First-principles data

## W-Mo compound WMo2 (space group P-3m1, trigonal), Nb_W, 25% niobium-substituted, +1.2% equibiaxial strain in (0001) ∥ cubic {111}
DFT (PBEsol) results
lattice constant a: 4.493 Å
lattice constant c: 2.706 Å
mean distance from the doped site to its 8 nearest neighbours: 2.748 Å
change in volume per atom: 0.500 %

## ThGa2 (space group P6/mmm), Si substituting for Ga, under -0.75% of biaxial strain in the (0001) plane, 1 in 16
DFT (PBEsol) results
lattice constant a: 4.188 Å
lattice constant c: 4.206 Å
mean distance from the doped site to its 3 nearest neighbours: 2.412 Å
change in volume per atom: -0.389 %

## mercury zinc sulfide (HgZnS2) (space group P3m1, trigonal), Cd_Hg, 1 of 9 replaced
DFT (PBEsol) results
lattice constant a: 3.942 Å
lattice constant c: 6.568 Å
mean distance from the doped site to its 4 nearest neighbours: 2.493 Å
change in volume per atom: -0.122 %

## tantalum tungsten molybdenum sulfide (TaW2MoS8) (space group Pmm2, orthorhombic)
PBE+D3(BJ) results
lattice constant a: 3.193 Å
lattice constant b: 11.98 Å
lattice constant c: 5.535 Å

## Si4GeC3 (space group Cmm2, orthorhombic), Bi_Ge, ε_biaxial = -3%, strain plane (110) in the ordered-cell basis, doping level 1/4
DFT (PBE) results
lattice constant a: 6.442 Å
lattice constant b: 6.843 Å
lattice constant c: 4.555 Å
mean distance from the doped site to its 4 nearest neighbours: 2.398 Å
change in volume per atom: 1.350 %

## theta-Ga2Cu
DFT (PBEsol) results
lattice constant a: 2.801 Å
lattice constant c: 5.755 Å
experiment: a = 2.83, c = 5.84 Å (tetragonal, 3-atom cell)

## thortveitite-type V2Cd2O7
DFT (PBE) results
lattice constant a: 7.162 Å
lattice constant b: 9.192 Å
lattice constant c: 5.056 Å
density: 4.506 g/cm³
mean distance to the nearest neighbour: 1.819 Å
β of the conventional cell: 103.7 °
experiment: a = 7.088, b = 9.091, c = 4.963 Å (on the paper's own axes)

## GeSi2 (space group P1), Co substituting for Si (site 2 of 8), 1 in 16
DFT (PBE) results
lattice constant a: 3.937 Å
lattice constant b: 6.421 Å
lattice constant c: 10.26 Å
mean distance from the doped site to its 4 nearest neighbours: 2.252 Å
change in volume per atom: -1.436 %

## hafnium molybdenum arsenide (HfMoAs2) (space group Imm2, orthorhombic), Se_As (next to 2 Hf and 4 Mo), 1 of 18 replaced
DFT (PBEsol) results
lattice constant a: 3.347 Å
lattice constant b: 3.529 Å
lattice constant c: 11.74 Å
mean distance from the doped site to its 6 nearest neighbours: 2.629 Å
change in volume per atom: 0.063 %

## SnSi5Ge6 (space group Pm, monoclinic)
r2SCAN meta-GGA results
lattice constant a: 6.907 Å
lattice constant b: 3.984 Å
lattice constant c: 9.767 Å

## NiPdGeSi (space group Pmn21, orthorhombic), Ga_Ge, 1 of 8 replaced
DFT (PBEsol) results
lattice constant a: 3.408 Å
lattice constant b: 5.479 Å
lattice constant c: 5.942 Å
mean distance from the doped site to its 8 nearest neighbours: 2.577 Å
change in volume per atom: -0.163 %

## aluminum selenide (Al2Se3) (space group Cc, monoclinic), As_Se (site 1 of 3), 1 of 18 replaced
DFT (PBEsol) results
lattice constant a: 11.67 Å
lattice constant b: 6.711 Å
lattice constant c: 7.280 Å
mean distance from the doped site to its 2 nearest neighbours: 2.402 Å
change in volume per atom: -0.203 %

## yttrium fluoride (YF3) (space group Pm-3m, cubic)
DFT (PBE) results
lattice constant a: 4.379 Å
density: 2.885 g/cm³
mean distance to the nearest neighbour: 2.190 Å
mean distance from Y to its 6 nearest neighbours: 2.190 Å
experiment: YF3 (orthorhombic YF3 type, Pnma): density = 5.069 g/cm³ (X-ray density, X-ray diffraction)

## Pb6SeTe5 (space group P-3m1)
r2SCAN meta-GGA results
lattice constant a: 4.579 Å
lattice constant c: 22.44 Å
density: 7.986 g/cm³
mean distance to the nearest neighbour: 3.227 Å
shortest distance between two atoms: 3.130 Å